Simulation summary

compound	space group	case	functional	remark	result	experiment
potassium lithium nickel oxide KLi₂NiO₂	I4/mmm, #139	-	DFT-r2SCAN	-	cell volume per atom 13 Å3/atom	-
B₅P₂As₂Sb	R3m, #160	Si substituting for As (Si_As) (site 2 of 2), 1 in 6	AM05	-	calculated widest DOS gap near the Fermi level EF 0.550 eV; calculated energy gap between occupied and unoccupied states 0.000 eV	-
Ag₅Cu₄ intermetallic	I4/mmm, #139	(101) surface, 11.3 Å film	DFT-PBEsol	-	calculated band gap 0.0 eV	-
calcium indium lead bromide CaIn₂PbBr₆	R3, #146	-	DFT-HSE06	-	calculated widest DOS gap near the Fermi level EF 3.789 eV; calculated energy gap between occupied and unoccupied states 3.789 eV	-
Pb₆S₃Se₂Te	P-3m1, #164	neutral vacant Se site (Va_Se), 36-atom cell, from the pure elements	DFT-r2SCAN	-	formation enthalpy 2.5 eV	-
AsNbO₄	P2₁, #4	-	r2SCAN+D3(BJ)-ATM	-	calculated widest DOS gap near the Fermi level EF 3.185 eV; calculated energy gap between occupied and unoccupied states 3.185 eV	-
Hg₃Zn₅S₆Se₂	P3m1, #156	Ga substituting for Hg (Ga_Hg) (site 3 of 3), 1 in 9	SOGGA	-	calculated energy gap between occupied and unoccupied states 0.000 eV	-
lithium aluminum sulfide Li₅AlS₄	P2₁/m, #11	Mg substituting for Al (Mg_Al), 1 in 4	DFT-r2SCAN	-	substitution energy E_sub 1.9 eV	-
Sn2Zr3Se8	C2/m	(110) surface, 6.7 Å film	PET-OMAD-S (machine-learned potential)	-	γ_surf 0.4 J/m^2	-
VWGeSi₃	P4mm, #99	Sb substituting for Ge (Sb_Ge), 1 in 4	DFT-r2SCAN	-	unit-cell parameter a 3.221 angstrom; c lattice constant 7.941 angstrom; average of the 10 shortest interatomic distances from the doping site 2.735 angstrom; volumetric strain based on volume per atom 2.271 %	-
cesium indium bismuth hydride CsInBiH	P3m1, #156	(11-20) surface, 4.8 Å film	DFT-r2SCAN	-	ionization potential 3.9 eV	-
InGa₃P₃Sb	Pmm2, #25	-	DFT-HSE06	-	calculated widest DOS gap near the Fermi level EF 0.635 eV; calculated energy gap between occupied and unoccupied states 0.635 eV	-
Sr₂SbSnAs	P-1, #2	neutral vacant Sn site (Va_Sn), 30-atom cell	DFT-r2SCAN	-	average outward breathing displacement of the defect's nearest neighbours -0.871 angstrom; largest atomic shift in the host crystal 2.550 angstrom	-
wurtzite-derived MgGeN₂	-	As substituting for N (As_N) (site 2 of 2), 1 in 16	DFT-HSE06	-	calculated widest DOS gap near the Fermi level EF 3.111 eV; calculated energy gap between occupied and unoccupied states 3.111 eV	MgGeN2 (Pna21): band gap = 4.28 eV (film, optical transmittance)
SiO₂	P2₁2₁2₁, #19	Pt substituting for Si (Pt_Si) (site 1 of 2), 12.5% Pt	DFT-PBEsol	-	total spin moment per cell 2 μB; max. atomic spin moment ms 0.746 μB	-
Hf₂S₃Se	Pm, #6	free-standing 2D crystal, 2 layers	HSE06+D3	doubtful	conduction band minimum below the vacuum level 4.9 eV	-
CsAuC2	P4/mmm	(110) surface, 13.4 Å film	HSEsol	-	calculated direct band gap 2.694 eV	-
Hg₃AsS₄Br	P6₃mc, #186	Ga substituting for Hg (Ga_Hg), 1 in 12	DFT-PBEsol	-	unit-cell parameter a 7.402 angstrom; c lattice constant 9.379 angstrom; average of the 3 shortest interatomic distances from the doping site 2.319 angstrom; volumetric strain based on volume per atom 0.844 %	-
lanthanum iridium tin germanide La₂Ir₄Sn₃Ge	P-4m2, #115	neutral vacant Sn site (Va_Sn) (4-fold site), 30-atom cell	DFT-r2SCAN	-	average DOS within approximately ±0.4 eV of the Fermi level 0.498 states/eV per atom	-
Fe₅Co₆Al intermetallic	C2/m, #12	-	DFT-r2SCAN	-	unit-cell parameter a 6.954 angstrom; b-axis length 12.05 angstrom; c lattice constant 4.014 angstrom; theoretical density 7.970 g/cm^3; average nearest-neighbour interatomic distance 2.445 angstrom; average distance d_avg from Al to the 14 nearest atoms 2.633 angstrom	-
cubic perovskite SrFeO₃	-	Sn substituting for Fe (Sn_Fe), 1 in 7	PBEsol+DMFT	-	long-time d-shell moment in the paramagnet (maximum over sites) 3.733 μB; maximum equal-time d-shell moment 3.892 μB	-
hafnium tantalum selenide HfTaSe	P4/nmm, #129	-	rVV10	without LO-TO splitting	highest-frequency Γ mode without LO–TO splitting 190 cm^-1	-
zirconium niobium selenide Zr₂NbSe₆	-	free-standing 2D crystal	HSEsol	-	vacuum work function 5.2 eV	-
CsSnF₂Br	Cm, #8	neutral vacant F site (Va_F), 35-atom cell	DFT-HSE06	-	calculated widest DOS gap near the Fermi level EF 1.735 eV; calculated energy gap between occupied and unoccupied states 1.669 eV; total spin moment per cell 1 μB; max. atomic spin moment ms 0.108 μB	-
CaIr₂In₇ intermetallic	I4/mmm, #139	neutral vacant In site (Va_In) (12-fold site), 30-atom cell, from the pure elements	optB88-vdW	doubtful: it includes the strain energy of another functional's geometry	formation enthalpy 1.1 eV	-
Ta₂AlC MAX phase	-	Pb substituting for Al (Pb_Al), 1 in 8	DFT-HSE06	-	average DOS within approximately ±0.4 eV of the Fermi level 0.278 states/eV per atom	-
La2Ir3CuP4	P-4m2	neutral B interstitial, 30-atom cell	DFT-PBEsol	-	average DOS within approximately ±0.4 eV of the Fermi level 0.360 states/eV per atom	-
Hf₄Ir₄Co₄Zn₃In	P-43m, #215	-	DFT-PBEsol	-	net spin moment 0.1 μB/atom	-
Zr5Ru	P4/mmm	neutral Zr vacancy (site 1 of 3), 24-atom cell, Zr-rich	r2SCAN+SOC	-	formation enthalpy 2.4 eV	-
InTaOBr₄	C2, #5	free-standing 2D crystal, 4 layers	DFT-HSE06	-	ionization potential 6.5 eV	-
indium gallium aluminum nitride InGa₃Al₃N₇	R3m, #160	neutral vacant N site (Va_N) (site 2 of 7), 42-atom cell, from the pure elements	DFT-PBEsol	-	formation enthalpy 3.0 eV	-
BeZnTeS	Cm, #8	-	PBEsol+D3	-	calculated band gap 1.5 eV	-